First-principles data

orthorhombic Ca2SiS4 [#70] by N12 → calculated minimum direct energy gap 2.890 eV
CaV2O6 [C2/c], (110) surface, 14.0 Å film by HSE12 → calculated minimum direct energy gap 5.137 eV
(0 0 1) orthorhombic tin germanide SnGe3 surface [#63], H-terminated 8.3 Å slab by HISS → calculated minimum direct energy gap 1.922 eV
(11-20) rhombohedral potassium nitride KN3 surface [#166], d_slab = 10.3 Å by N12-SX → calculated minimum direct energy gap 4.550 eV
orthorhombic In3P2Sb [#36] by GW (G0W0@r²SCAN) → calculated minimum direct energy gap 0.654 eV
tetragonal scandium indium nitride Sc2InN3 [#129] by HSE06 → calculated minimum direct energy gap 1.281 eV
tetragonal BiSr4Te2Br [#139] by HSE06 → calculated minimum direct energy gap 1.666 eV
monoclinic InBi2S4I [#12] by HISS+SOC → calculated minimum direct energy gap 1.715 eV
CdO, (101) film, about 10 Å thick, with Zn for the outermost Cd by HISS → calculated minimum direct energy gap 2.911 eV
(0 1 0) monoclinic LiSeAsS surface [#8], d_slab = 7.9 Å by GGA-PBEsol → calculated minimum direct energy gap 0.739 eV
(11-20) trigonal InBSb2 surface [#156], d_slab = 8.1 Å by r²SCAN+D3(BJ) → calculated minimum direct energy gap 0.681 eV
Li2TeS3 [P21/c], (001) surface, 7.7 Å film by HSE06 → calculated minimum direct energy gap 2.039 eV [experiment: bulk Li2TeS3 (P21/c): band gap = 1.95 eV (powder, diffuse reflectance)]
BaSnNb2O8 [C2/m], (110) surface, 10.0 Å film by LDA → calculated minimum direct energy gap 3.515 eV
ZnCN2 [R-3m], (11-20) surface, 9.7 Å film by HSEsol → calculated minimum direct energy gap 3.507 eV
(11-20) rhombohedral SnGe4S2Se3 surface [#160], d_slab = 5.9 Å by HSE06 (remark: doubtful: the cells may differ in a second way, such as a distortion that only some of them made, so their differences needn't come from the stated change) → calculated minimum direct energy gap 0.988 eV
(1 1 0) monoclinic lithium calcium iodide Li2CaI4 surface [#12], d_slab = 8.6 Å by HSE06 → calculated minimum direct energy gap 4.935 eV
(11-20) rhombohedral cesium rubidium oxide CsRbO surface [#160], d_slab = 10.3 Å by HSE06 → calculated minimum direct energy gap 1.511 eV
(11-20) trigonal lithium lutetium telluride LiLuTe2 surface [#164], d_slab = 4.2 Å by HSEsol → calculated minimum direct energy gap 2.510 eV
Ga8Te3Se5 [Cm], sheet, 1 layer by HISS → calculated minimum direct energy gap 2.686 eV
rhombohedral potassium lithium antimonide K5LiSb2 [#166] by r²SCAN+D3(BJ)-ATM+SOC → calculated minimum direct energy gap 1.039 eV
orthorhombic HgNO3I [#62], two-dimensional structure, 1 layer thick by rVV10 → calculated minimum direct energy gap 2.304 eV
(11-20) rhombohedral Al4InP3Sb2 surface [#160], d_slab = 8.2 Å by SOGGA → calculated minimum direct energy gap 1.183 eV
(11-20) rhombohedral TlLaSeTe surface [#160], d_slab = 4.5 Å by rSCAN → calculated minimum direct energy gap 2.438 eV
Cd4S3Te [Cm], (010) surface, 6.4 Å film by HISS+SOC → calculated minimum direct energy gap 2.960 eV